Computed values

PdNi2 in C2/c, -1.6% biaxial strain in the (010) plane / EAM (force field) / volume 12.2 Å³ per atom
KMgAs in P4/nmm / PBEsol / density 2.909 g/cm³ / mean distance to the nearest neighbour 2.954 Å / lattice constant a 4.524 Å / lattice constant c 7.715 Å / mean distance from the As site to its 4 nearest neighbours 2.712 Å [experimental value: a = 4.546, c = 7.716 Å]
MgAuGa in P6̄2m / r2SCAN / density of states within about 0.2 eV of the Fermi level 0.272 states/eV per atom
NiFe2 in Fm-3m / PBE / volume 13.8 Å³ per atom
InAg₇S₄ in C2/m / RPBE+D3 (remark: doubtful: it includes the strain energy of another functional's geometry) / energy of formation -0.04 eV per atom
SnCuO2, sheet, +1.6% uniaxial strain along a shortest lattice vector / PBE / energy relative to the unstrained cell 1.585 meV/atom / uniaxial stress, positive in tension 0.791 N/m
SrPSe₃ in P2₁/c, +1.5% biaxial strain parallel to (001) / PET-MAD-S 1.6 (machine-learned potential) / volume 27.8 Å³ per atom [experimental value: unstrained SrPSe3 (P21/c): volume = 26.68 Å³/atom (diffraction)]
CrWN₂ in Pmm2 / r2SCAN (remark: doubtful) / density of states within about 0.2 eV of the Fermi level 0.623 states/eV per atom / mean Fermi velocity 3.340 10⁵ m/s
ordered Hg₀.₅Cd₀.₅Se in P3m1 / LAK (remark: doubtful: it includes the strain energy of another functional's geometry) / energy of formation -0.41 eV per atom
nickel oxide in R3̄m / vdW-DF / calculated band gap 1.00 eV [experimental value: band gap = 4.0 eV (powder, O K-edge x-ray emission and absorption)]
Sc₂GaBN₄ in Imm2 / r2SCAN / calculated band gap 0.00 eV
La2Sb in I4/mmm, +2% biaxial strain in the (001) plane / PBE / lattice constant a 4.746 Å / lattice constant c 18.00 Å / density 6.547 g/cm³ / mean distance to the nearest neighbour 3.332 Å / shortest distance from Sb to its first shell of neighbours 3.321 Å / longest distance from Sb to its first shell of neighbours 3.432 Å [experimental value: unstrained La2Sb (I4/mmm): a = 4.626, c = 18.06 Å (powder, 298 K, X-ray diffraction), density = 6.87 g/cm³ (298 K, X-ray density)]
Hf₂Si₆C₅Ge₃ in P3m1 / rev-vdW-DF2 / density 5.734 g/cm³ / mean distance to the nearest neighbour 2.054 Å / lattice constant a 3.257 Å / lattice constant c 25.33 Å / mean distance from the Hf site to its first shell of neighbours 2.071 Å
molybdenum sulfide selenide in P3̄m1, -0.8% biaxial strain parallel to (0001) / r²SCAN+D3(BJ) / lattice constant a 3.207 Å / lattice constant c 25.43 Å / density 6.070 g/cm³ / mean distance to the nearest neighbour 2.459 Å / shortest distance from S to its first shell of neighbours 2.409 Å / longest distance from S to its first shell of neighbours 2.410 Å
AlB2-type WB2 in P6/mmm / PBE / volume 8.9 Å³ per atom [experimental value: volume = 8.03 Å³/atom (diffraction)]
AlBN₂ in P4̄m2, -2% biaxial strain parallel to (100) / PBE (remark: doubtful) / hole mass (harmonic mean over directions) 0.751 m_e